DFT (r2SCAN) run on Ra2LaFeO6 in Fm-3m (remark: not the ground state; doubtful) finished: directionally averaged hole effective mass (harmonic mean) = 1.963 m_e
DFT (r2SCAN) run on Hg3S2Se in C2/c finished: calculated electronic band gap = 1.69 eV
DFT (PBEsol) run on Sr2Ag in I4/mcm, #140 finished: E_form = -0.17 eV/atom
vdW-DF-cx run on Li2YAlSeS3 in Pm, #6 finished: V/N = 18.8 Å³ per atom
SCAN+rVV10 run on MgSe in R3m, +2% uniaxial strain along [1-100] finished: V/N = 26.1 Å³ per atom
PET-OMat-S+D3(BJ) (machine-learned potential) run on ordered Mg0.5Hg0.5Te in P-4m2, #115, (001)-plane biaxial strain: -0.5% finished: lowest optical-branch frequency at the BZ center (negative for an imaginary mode) = 22.92 cm-1
r²SCANh+SOC run on HP-Bi2O3 in P31c, -0.8% biaxial strain in the (10-10) plane finished: calculated electronic band gap = 2.67 eV [experiment: unstrained Bi2O3 (phase not stated): band gap = 2.8 eV (300 K, direct)]
DFT (r2SCAN) run on Cs4AuHCl2 in P2/m, #10, uniaxial strain ∥ [010]: +1.5%, transverse dimensions constant finished: calculated electronic band gap = 2.70 eV
DFT (PBEsol) run on SrMgPd2 in R-3m, #166 finished: lowest optical-branch frequency at the BZ center (negative for an imaginary mode) = 82.85 cm-1, phonon contribution to the basal-plane electrical resistivity at 300 K = 8.516 μΩ cm, c-axis electron-phonon resistivity at 300 K = 24.23 μΩ cm, electron-phonon coupling constant λ = 0.258, conduction-electron mean free path at 300 K = 13.48 nm
PET-OMat-S (machine-learned potential) run on TaTi2Mo5 in I4/mmm finished: V/N = 16.0 Å³ per atom
r²SCAN+D3(BJ) run on CaZnOS in P63mc, #186 (remark: without LO-TO splitting) finished: highest optical phonon frequency at Γ = 629 cm-1
hybrid DFT (HSE06) run on Ba2LaBiO6 in R-3, #148 finished: calculated electronic band gap = 3.82 eV [experiment: Ba2LaBiO6 (C2/m): band gap = 1.6 eV (optical absorption)]